DFT-r2SCAN predicts that HfAl₃ [No. 221] (on the lattice of HfRh3) has a N(E) within ~0.2 eV of EF of 0.378 states/eV per atom.
HSE06@PBE predicts that Cd2Ta2O7 [Fd-3m] (+3% uniaxial strain along [110]) has a computed direct gap Eg,dir of 3.966 eV.
DFT-PBE predicts that Mg2Zn4S5Se [P3m1] has a formation energy of -0.96 eV/atom.
DFT-PBEsol predicts that CrNbVN3 [P-62c] (remark: doubtful: it includes the strain energy of another functional's geometry) has a formation energy of -1.04 eV/atom.
GW (G0W0 from PBE) predicts that anatase HfO₂ (-2% biaxial strain in the (001) plane) has a computed band gap Eg of 6.58 eV. Measurements on unstrained HfO2 (phase not stated) find a band gap of 5.68 eV.
DFT-PBEsol predicts that a sheet of Ge2WCrTe6 (+4.8% biaxial strain in its plane) has a work function Φ of 4.80 eV.
DFT-PBEsol predicts that KSnAs [No. 186] has a formation energy of -0.39 eV/atom.
DFT-PBE gives MgV₂O₆ [No. 12] a volume per atom of 13.7 A^3/atom. Experiment gives MgV2O6 (C2/m) a volume of 11.28 Å³/atom (diffraction).
DFT-r2SCAN predicts that body-centered cubic Pt has a crystallographic density Dx of 20.92 g/cm³, an average distance from each atom to its closest neighbor of 2.719 Å, a length of lattice vector a of 3.140 Å and a min. NN distance for Pt of 2.719 Å. Measurements on Pt (fc cubic, Fm-3m) find a density of 21.5 g/cm³ (293 K).
EAM (force field) gives AlMoCo₄ [No. 216] (remark: without LO-TO splitting) a highest phonon wavenumber at q = 0 (without LO–TO splitting) of 404 cm⁻¹.
DFT (LDA) gives In₂Ga₂P₃Sb [No. 38] (+4.5% shear strain between [001] and [010]) a computed band gap Eg of 0.00 eV.
DFT-PBE predicts that gamma TiAl (at 9 GPa) has a N(E) within ~0.2 eV of EF of 0.864 states/eV per atom and an avg. Fermi velocity vF of 3.798 10⁵ m/s.
HSE06@PBE gives InGaAlP3 [P3m1] (+3% shear strain between [0001] and [11-20]) a computed direct gap Eg,dir of 1.727 eV.
DFT-r2SCAN gives Rb₂CsScF₆ [No. 87] a volume per atom of 20.5 A^3/atom.
DFT-PBEsol predicts that TiSO5 [Pnma] (+0.8% biaxial strain in the (001) plane) has a volume per atom of 13.9 A^3/atom. In the lab, unstrained TiSO5 (Pnma) shows a volume of 12.95 Å³/atom (298 K, diffraction).
DFT-PBE predicts that InGaO3 [R3c] (remark: without LO-TO splitting) has a highest phonon wavenumber at q = 0 (without LO–TO splitting) of 604 cm⁻¹.